Simulation summary

Within HSE06, Os2Ge3 (Pbcn, orthorhombic) is found to have a theoretical minimum direct band gap of 1.28 eV and a theoretical E_gap with SO coupling of 1.18 eV.
Within Boltzmann equation in r2SCAN, LiMnFeO4 (Imma) (remark: without scattering by spins) is found to have a r2SCAN anisotropy ratio (max/min) of the lattice thermal conductivity κ_L at room temperature of 1.28, a minimum over directions of the r2SCAN lattice thermal conductivity (LTC) at room temperature of 13.29 W/mK and a κ_l,avg (300 K, phonon BTE, r2SCAN) of 14.81 W/mK.
Within r2SCAN, with independent particles, Ti2ZnB2 (Cmmm, orthorhombic) is found to have a 365 nm k value of the film of 2.33 and a refractive index n of the film at 365 nm of 2.63.
Ba2BiScO6 (Fm-3m, cubic) was studied in r2SCANh, where its total magnetic moment per atom equals 0.00 μB per atom.
Within r2SCAN, CaMn3Al9 (C2/m) is found to have a formation enthalpy of -0.27 eV atom⁻¹.
Within r2SCAN+U, RaCu(PO4)F (P212121) (remark: the magnetic order is undecided) is found to have a maximum atomic magnetic moment μ_max of 0.76 Bohr magnetons, a μ_0M_s of 0.11 T and an energy by which FM order is favored over the best competing order of 0.0 meV per magnetic atom.
In the lab, CaO (Fm-3m) shows a band gap of 6.9 eV (direct, from optical data). B3 CaO was studied in GW (G₀W₀@r2SCAN), where its theoretical energy band gap equals 5.39 eV.
Cu2TiTe3 (C2/m, monoclinic) was studied in PBEsol, where its G-modulus equals 30 GPa and its Young's modulus equals 75 GPa.
Within r2SCAN, V3MoO6 (R3, rhombohedral) is found to have a bulk modulus K of 213 GPa.
Bi4MnFe3O12 (P1, triclinic) was studied in r2SCAN+U (remark: without scattering by spins), where its κ_L along a at room temperature (BTE, r2SCAN+U) equals 2.86 W/mK, its lattice thermal conductivity along the b axis at room temperature (BTE, r2SCAN+U) equals 2.71 W/mK, its κ_ph ∥ c (300 K, BTE, r2SCAN with Hubbard U) equals 2.90 W/mK, its largest principal value of the r2SCAN+U BTE lattice thermal conductivity tensor at room temperature equals 3.00 W/mK and its average κ_L at room temperature without isotope scattering (r2SCAN+U, phonon BTE) equals 2.70 W/mK.
Within a model fitted to full electron-phonon transport (PBEsol, on bands fitted to HSE06's, with spin-orbit coupling), MgBeSe2 (I-42d, tetragonal) is found to have an optimised power factor S²σ for hole doping (directional mean, model calibrated on full matrix elements) of 7.6 μW/(cm K²).
TiMo2C2 (C2/c, monoclinic) was studied in r2SCAN, where its G-modulus equals 154 GPa and its Young's modulus equals 381 GPa.
When CdSnP2 (I-42d) is measured, the band gap is 1.17 eV (chalcopyrite, direct, lowest interband transition A) and the band gap is 1.14 eV. Within HSE06, chalcopyrite CdSnP2 is found to have a theoretical minimum direct band gap of 1.14 eV and a theoretical E_gap with SO coupling of 1.13 eV.
CsSrBr3 (Pnma) (carriers: electrons) was studied in a thermal average over PBEsol's bands (fitted to HSE06's), where its conduction-band conductivity mass m*_σ based on HSE06 band energies equals 0.367 m_0.
SrZrO3 (Pnma) was studied in PBE0 (remark: without LO-TO splitting), where its ω_max(Γ) equals 800 cm⁻¹.
As measured, Sr2V2O7 (P-1) has a band gap of 2.97 eV (powder, UV-visible absorption edge). Within HSE06, alpha-Sr2V2O7 (P-1) is found to have a theoretical minimum direct band gap of 5.12 eV, a crystal density of 3.96 g/cm3 and an energy relative to competing phases of -39 meV per atom.